C10H2F4O2S (P-1): theory against experiment

Volume. Measurements give 11.88 Å³/atom (120 K, diffraction). Calculations give 11.58 Å³/atom with r2SCAN+D3(BJ), 12.11 Å³/atom with HSE06+D3(BJ), 12.1 Å³/atom with HSE06+D3, 11.62 Å³/atom with r2SCAN+D4, 11.54 Å³/atom with rVV10, 11.17 Å³/atom with PBEsol+D3(BJ) and 11.3 Å³/atom with r2SCAN+rVV10.